Simulation summary

At the vdW-DF3-opt2 level, B6LaNi12 (Cmc21) shows a spin moment of Ni of 0.00 μB. At the vdW-DF-cx level, spinel nickel chromite (Fd-3m) shows a spin moment of Ni of 1.25 μB and a spin moment of Cr of 2.21 μB. Measurements on NiCr2O4 (Fddd) find an ordered moment of 1.83 μB (for Ni, 2 K, neutron powder diffraction) and an ordered moment of 1.49 μB (for Cr, 2 K, neutron powder diffraction). According to HSEsol, nickel orthovanadate (Cmce) has a spin moment of Ni of 1.68 μB. In the lab, it shows an ordered moment of 2.28 μB (single crystal, for Ni, 0.1 K, single-crystal neutron diffraction). At the PBEsol level, Ni (Fm-3m) shows a spin moment of Ni of 0.67 μB. Experiment gives Ni (Fm-3m) an ordered moment of 0.6 μB (fcc, for Ni, 0 K, neutron diffraction). At the HSE06 level, alpha-nickel(II) sulfide shows a spin moment of Ni of 1.47 μB. As measured, it has an ordered moment of 1.7 μB (hexagonal, for Ni, neutron diffraction). At the OFR2 level, dinickel phosphide (P-62m) shows a spin moment of Ni of 0.00 μB. At the vdW-DF2 level, Ni31Si12 (P321) shows a spin moment of Ni of 0.00 μB. At the PBEsol level, rutile nickel fluoride (P42/mnm) shows a spin moment of Ni of 1.56 μB. When NiF2 (P42/mnm) is measured, the ordered moment is 2 μB (rutile, for Ni). According to vdW-DF-cx, Nd3Ni13B2 (P6/mmm) (remark: 4f moments left out) has a spin moment of Ni of 0.24 μB. According to PBE0, NiSO4 (Cmcm) has a spin moment of Ni of 1.74 μB. As measured, it has an ordered moment of 2.1 μB (CrVO4 type, for Ni, neutron diffraction). According to r2SCAN+U, dwornikite (NiSO4·H2O) has a spin moment of Ni of 1.73 μB. At the LAK level, penroseite (nickel diselenide) shows a spin moment of Ni of 1.43 μB. According to HSE06+D3, NiTa2O6 (P42/mnm) (remark: D3 may have made this false) has a spin moment of Ni of 1.72 μB. Measurements on it find an ordered moment of 1.6 μB (for Ni, 1.5 K, neutron powder diffraction). According to LDA, γ-nickel orthosilicate has a spin moment of Ni of 1.48 μB. In the lab, Ni2SiO4 (Pnma) shows an ordered moment of 2.03 μB (for Ni, 2 K, neutron powder diffraction). At the r2SCAN0 level, L12 trinickel aluminide shows a spin moment of Ni of 0.62 μB. Experiment gives it an ordered moment of 0.075 μB (cubic Cu3Au type (L1_2), for Ni, magnetisation). According to r2SCAN0, olivine-type lithium nickel phosphate has a spin moment of Ni of 1.77 μB. Measurements on it find an ordered moment of 2.2 μB (olivine, for Ni).